We ran r2SCAN on K4NaCl5 (space group R-3m) (+2.4% biaxial strain in the (0001) plane, other dimensions held) and found that its calculated smallest valence-to-conduction band gap at the same k-point is 5.433 eV.
When hexagonal Na3Sb (space group P63/mmc) (at 6 GPa) is calculated with HSE06@PBE, the calculated smallest valence-to-conduction band gap at the same k-point is 1.659 eV. Experiment gives Na3Sb (hexagonal, P63/mmc) a band gap of 1.1 eV (n-type photocathode).
When hexagonal close-packed Zr ([112̄0] axis strained uniaxially by +2%) is calculated with EAM (force field), the atomic volume is 23.5 Å³/atom. In the lab, unstrained Zr (P63/mmc) shows a volume of 23.28 Å³/atom (diffraction).
When ZnAuAg₂ (space group Pmm2, #25) is calculated with PBE (remark: doubtful), the mean Fermi velocity ⟨vF⟩ is 10.38 10⁵ m/s.
When Ge3Si3N8 (space group P-6) (+1% biaxial strain in the (0001) plane) is calculated with PBEsol, the effective mass of electrons is 0.35 mₑ.
We ran LDA on beta′-MoO₃ (space group P2₁/c, #14) and found that its calculated smallest valence-to-conduction band gap at the same k-point is 1.252 eV. In experiments on MoO3 (orthorhombic alpha-MoO3, Pnma), the smallest direct gap is 3.2 eV (nanostructure, diffuse reflectance spectroscopy).
We ran GFN1-xTB (tight binding) on In₂GaN₃ (space group Cmc2₁, #36) and found that its atomic volume is 15.7 Å³/atom.
We ran PBEsol on VCo2NiSi2 (space group Pmn21) and found that its atomic volume is 11.3 Å³/atom.
When MoReS₄ (space group P6̄m2, #187) is calculated with PBE+D3(BJ), the cell length a is 3.136 angstrom, the lattice constant c is 11.93 angstrom, the mass density is 6.704 g/cm^3, the average nearest-neighbor distance is 2.398 angstrom, the minimum distance from Re to its nearest neighbors is 2.397 angstrom and the longest Re bond length in the first coordination shell is 2.397 angstrom.
When Cd2Sb2O5 (space group P-3m1) is calculated with r2SCAN+rVV10 (remark: doubtful: it includes the strain energy of another functional's geometry), the formation energy is -1.08 eV atom⁻¹.
We ran LDA on cubic SbRb3 (space group Fm-3m) (remark: doubtful: the gap is so narrow that the bands may be inverted) and found that its mh* (harmonic average over directions) is 0.796 mₑ.
When Pb2ZrTiO6 (space group Pmm2) is calculated with HSE06 (remark: doubtful: the cell's symmetry or starting geometry may have kept it from a lower structure), the calculated energy band gap is 3.44 eV.
We ran PBE on CdHg3STe3 (space group Pmm2) (+1.5% uniaxial strain along [100]) and found that its cell length a is 4.660 angstrom, its cell parameter along the b axis is 9.209 angstrom, its lattice constant c is 6.385 angstrom, its mass density is 6.843 g/cm^3, its average nearest-neighbor distance is 2.744 angstrom and its minimum distance from Te to its nearest neighbors is 2.843 angstrom.
We ran PBE on CaF₂ (space group P4₂/mnm, #136) and found that its relative energy vs. the Pnma polymorph is -15.86 meV/atom.
When ZnSiO₃ (space group Cm, #8) is calculated with MACE-MPA-0 (machine-learned potential), the atomic volume is 10.5 Å³/atom. Experiment gives ZnSiO3 (C2/c) a volume of 11.05 Å³/atom (diffraction).
We ran PBEsol on a 2D form of ZrSnSe₄ (ε = +1% along the shortest lattice translation, zero transverse strain) and found that its calculated energy band gap is 0.00 eV.
We ran r2SCAN on Co3Pt3Ni2 (space group R3m) (remark: doubtful: it includes the strain energy of another functional's geometry) and found that its formation energy is 0.01 eV atom⁻¹.
We ran PBE on CoCu₃ (space group Cmmm, #65) and found that its magnetization M is 0.35 Bohr magnetons per atom.
We ran SevenNet-l3i5 (machine-learned potential) on LaScNb₂O₈ (space group C2, #5) and found that its bulk modulus K is 129 GPa.
We ran SevenNet-0 (machine-learned potential) on Nb₂MnCoSb₂ (space group R3m, #160) ([112̄0] axis strained uniaxially by -3%) and found that its atomic volume is 17.8 Å³/atom.
We ran r2SCAN on rutile-type IrO₂ and found that its mean density of states in a window of roughly ±0.2 eV centred on EF is 0.486 states/eV per atom.
When Ba₂HfTaO₆ (space group P4/mmm, #123) ([001] axis strained uniaxially by -2.4%) is calculated with PBE (remark: doubtful: the k-mesh, or the interpolation on it, may be too coarse), the mean density of states in a window of roughly ±0.2 eV centred on EF is 0.195 states/eV per atom.
When Pb₂HgSeTe₂ (space group P3̄m1, #164) is calculated with PBE, the atomic volume is 31.5 Å³/atom.
We ran PBEsol on a 2D form of CuGaBr₄ and found that its ionization potential is 5.23 eV.
We ran PBE on MgSnN₂ (space group R3m, #160) and found that its Voigt–Reuss–Hill shear modulus is 54.71 GPa, its VRH-averaged elastic modulus E is 141.5 GPa, its elastic stiffness coefficient c11 is 213.9 GPa, its elastic stiffness coefficient c12 is 80.99 GPa, its elastic stiffness coefficient c13 is 53.65 GPa and its elastic stiffness coefficient c33 is 221.7 GPa.
When CdSnO3 (space group R3m) is calculated with MACE-MPA-0 (machine-learned potential), the formation energy is -1.36 eV atom⁻¹.
We ran vdW-DF2 on InBeN (space group P2₁/c, #14) and found that its mean density of states in a window of roughly ±0.4 eV centred on EF is 0.086 states/eV per atom.
When MnFe₃ (space group P4/mmm, #123) is calculated with PBEsol, the cell length a is 2.766 angstrom, the lattice constant c is 5.617 angstrom, the mass density is 8.600 g/cm^3 and the average nearest-neighbor distance is 2.405 angstrom.
When ilmenite-type MgMnO₃ is calculated with PBEsol, the magnetization M is 0.00 Bohr magnetons per atom.
When a 2D form of Hf₄P₂Se₃OCl₂ is calculated with PBEsol (remark: doubtful), the conduction band minimum below the vacuum level is 4.94 eV.
When MgZn₂O₃ (space group Cmc2₁, #36) (+1.5% biaxial strain parallel to (001)) is calculated with PET-MAD-S 1.6 (machine-learned potential), the atomic volume is 12.0 Å³/atom.
When MoPb₂ (space group P6₂22, #180) is calculated with PET-OMat-S (machine-learned potential) (remark: without LO-TO splitting), the ω_max(Γ) is 146 1/cm.